DFT results

## trigonal Te
PBE results
C33: 63.64 GPa
C44: 29.23 GPa
Voigt-Reuss-Hill Poisson ratio ν_VRH: 0.214
speed of sound (longitudinal, polycrystalline): 2.588 km/s
isotropic aggregate V_S: 1.561 km/s
θ_D from the mean sound velocity: 157.1 K
measured: C33 72.2 GPa (single crystal, 295 K, sound velocity), C44 30.94 GPa (trigonal, single crystal, 298 K), Poisson's ratio 0.33 (hexagonal), longitudinal speed of sound 2610 m/s, transverse speed of sound 1.41 km/s (polycrystal, 98% dense, ultrasonic pulse-echo), Debye temperature 153 K (low temperature limit)

## Na2VO3F (Pnma)
PBE+U results
E_f: -2.5 eV per atom

## Ni2CoFeB4 (Pmm2), [100]–[010] shear strain: +4.5%
PBEsol results
mean density of states in a window of roughly ±0.2 eV centred on E_F: 0.479 states/eV per atom
degree of spin polarisation around E_F: -0.05 %
largest atomic spin magnetic moment: 1.123 Bohr magnetons

## AlCoTaTi (Pmmm), [001]–[100] shear strain: +1.12%
PW91 results
mean density of states in a window of roughly ±0.2 eV centred on E_F: 1.042 states/eV per atom
average electron speed at the Fermi level: 3.396 10⁵ m/s
elastic strain energy: 0.337 meV per atom
shear stress: 0.638 GPa

## TaTiSiGe (Pmmm), +2% biaxial (001) strain at constant perpendicular cell length
PBEsol results
mean density of states in a window of roughly ±0.2 eV centred on E_F: 0.488 states/eV per atom
elastic strain energy: 11.75 meV per atom
mean in-plane normal stress in the tension-positive convention: 5.986 GPa

## Ni3Co2Fe (P4mm)
PBEsol results
a-axis length: 2.446 Å
unit-cell edge length c: 10.55 Å
ρ: 9.202 g cm⁻³
average nearest-neighbor distance: 2.442 Å

## MoZrN2 (P-3m1), -3% isotropic strain within the (0001) plane
PBE results
cell volume per atom: 11 Å³/atom

## Cu2Ni3Co2 (R3m), -3% isotropic strain within the (0001) plane
MACE-MPA-0 (machine-learned potential) results
elastic strain energy: 29.40 meV per atom
mean in-plane normal stress in the tension-positive convention: -15.21 GPa

## TiPbO2Te (P4/mmm)
PBE results
frequency of the lowest Γ-point optical mode (negative values denote imaginary frequencies): -449.9 1/cm

## NaCuAs (P63/mmc)
SevenNet-l3i5 (machine-learned potential) results
remark: without LO-TO splitting
top zone-centre optical mode: 231 1/cm

## NbRuO4 (P21/c)
PBE results
remark: doubtful: it includes the strain energy of another functional's geometry
E_f: -1.8 eV per atom

## VWSeTe3 (P3m1)
rSCAN results
total magnetic moment per atom: 0.2 μB/atom